DFT results

compound  space group  lab value  method  result
rhombohedral SbI3  R-3  electronic permittivity = 5.3 (in the basal plane)  DFT-r2SCAN  ion-clamped dielectric constant 6.72
monoclinic CaPa2N4  P2/m  -  DFT-r2SCAN  ion-clamped dielectric constant 6.36; lowest Γ-point optical vibrational wavenumber -64 1/cm; highest Γ-point phonon frequency including LO–TO splitting 645 1/cm